Calculated properties

crystal & space group & case & method & volume [Å3/atom] & experiment \\
\hline
ordered In0.5Ga0.5P0.25Sb0.75 & Cm & under 3 GPa pressure & PET-MAD-S 1.6 (machine-learned potential) & 27.9 & - \\
Ir7Mo & Fm-3m & - & HSEsol & 13.8 & - \\
SnPb3SSe3 & Cm & - & DFT (PBEsol) & 27.2 & - \\
AlZn2SrGe & I4mm & - & DFT (PBEsol) & 19.8 & - \\
BiLi3S4 & I-42m & - & hybrid DFT (HSE06) & 22.4 & - \\
PtNiZn2Y2Ge4 & C222 & - & BEEF-vdW & 17.9 & - \\
ordered In0.75Ga0.25Se0.5S0.5 & R3m & under 4.5 GPa pressure & rVV10 & 24.9 & - \\
Al2Ni3Ca & P6/mmm & under 8 GPa pressure & vdW-DF3-opt1 & 13.8 & - \\
AuIn2Ag & I4mm & - & DFT (PBEsol) & 21.1 & - \\
TiNI & P4/nmm & - & r2SCAN+D3(BJ) & 19.4 & TiNI (Pmmn): volume = 20.68 Å³/atom (diffraction) \\
La2PtCu & Amm2 & -2.4% biaxial strain in the (100) plane & hybrid DFT (HSE06) & 25.1 & - \\
GaP & P4_2/mnm & - & DFT (r2SCAN) & 21.4 & GaP (F-43m): volume = 20.24 Å³/atom (diffraction) \\
RbPCl6 & C2/m & - & PET-MAD-S 1.6 (machine-learned potential) & 28.8 & - \\
Li2Ba2SbBi & P-6m2 & - & optB88-vdW & 32.6 & - \\
Cr2Co & Fd-3m & -1.5% biaxial strain in the (111) plane & PET-MAD-S 1.6 (machine-learned potential) & 11.0 & - \\
ordered Cd0.5Zn0.5Se & Pmc2_1 & - & DFT (r2SCAN) & 25.6 & - \\
HfCaO3 & R-3 & - & SevenNet-l3i5 (machine-learned potential) & 13.8 & - \\
Co2YSiP & I4mm & - & HISS & 14.0 & - \\
Al3B2As5 & Imm2 & - & WC & 18.9 & - \\
Mg2CaN2 & P-3m1 & uniaxially strained by -0.75% along [0001] & DFT (PBEsol) & 12.9 & - \\
TiLi2F6 & P-31m & - & mBEEF & 10.0 & TiLi2F6 (P42/mnm): volume = 10.64 Å³/atom (diffraction) \\
ordered MgSe0.5S0.5 & P-4m2 & 1/1 superlattice & LAK & 24.5 & - \\
Zn3V & Pm-3m & - & PET-OMAD-S (machine-learned potential) & 13.3 & volume = 14.24 Å³/atom (diffraction) \\
CuCo2Ti3 & P4/mmm & biaxial ε∥ = -3%, (001) plane & DFT (PBEsol) & 13.0 & - \\